Crystal	Symmetry	System	Theory	Result	measured
Ag₃NiRh₂	C2/m	-	MACE-MPA-0 (machine-learned potential)	min. optical phonon freq. at Γ (imag. as negative) 74.97 cm⁻¹	-
delafossite AgInO2	R-3m	-2% biaxial strain in the (11-20) plane	DFT (PBEsol)	volume per atom 14.4 A^3/atom	unstrained AgInO2 (R-3m): volume = 14.63 Å³/atom (diffraction)
NbTe₂	P-6m2	-	HISS	calculated electronic band gap 0.00 eV	NbTe2 (C2/m): band gap = 0 eV (a metal, no gap)
Ba2BiVN4	P4mm	at 8 GPa	rSCAN	electronic density of states near the Fermi level (within about 0.2 eV) 0.173 states/eV per atom	-
CV2	P-3m1	-	HSE06 hybrid DFT	mean Fermi speed 2.788 10⁵ m/s	-
CoHfRuTi	P4mm	-	r2SCAN meta-GGA	electronic density of states near the Fermi level (within about 0.2 eV) 0.715 states/eV per atom; mean Fermi speed 3.100 10⁵ m/s	-
ferruccite (NaBF4)	Cmcm	+2.4% uniaxial strain along [001], other dimensions held	DFT (PBEsol)	min. optical phonon freq. at Γ (imag. as negative) 53.40 cm⁻¹; relative permittivity ε_r (electronic contribution, averaged over directions) 1.770; directionally averaged long-wavelength refractive index 1.330	unstrained NaBF4 (Cmcm): refractive index = 1.3068 (at 589 nm, greatest principal value, optical mineralogy)
Cd₃MgS₆Zn₂	P3m1	(11-20) plane strained biaxially by -3%	DFT-LDA	harmonic average of the effective mass of holes over crystal directions 0.500 m₀	-